Formula; Symmetry; Method; Result; measured
Nb2C; Pnma; HSEsol; "lattice constant a 10.850 Å; lattice constant b 3.056 Å; lattice constant c 4.932 Å"; -
CsCl-type TiFe; -; revPBE+D3; lattice constant a 2.905 Å; a = 2.977 Å (CsCl structure, 298 K)
Nb2AlC MAX phase; P6_3/mmc; DFT-LDA; "lattice constant a 3.077 Å; lattice constant c 13.738 Å"; a = 3.107, c = 13.888 Å (X-ray diffraction)
hcp Ho; P63/mmc; r2SCAN meta-GGA; "lattice constant a 3.580 Å; lattice constant c 5.730 Å"; a = 3.58, c = 5.627 Å (hcp, 298 K)
holmium phosphate; I4_1/amd; PBE0; "lattice constant a 6.879 Å; lattice constant c 5.984 Å"; a = 6.877, c = 6.018 Å (xenotime, single crystal, single-crystal X-ray diffraction)
C15 Laves phase CeIr2; -; HSEsol; lattice constant a 7.573 Å; a = 7.571 Å (C15 Cu2Mg type)
iron chromite; Fd-3m; optB88-vdW; lattice constant a 8.355 Å; a = 8.377 Å (spinel)
half-Heusler titanium cobalt antimonide; F-43m; r2SCAN meta-GGA; lattice constant a 5.853 Å; a = 5.882 Å (half-Heusler, MgAgAs type, ceramic, 300 K, X-ray powder diffraction with Ge standard)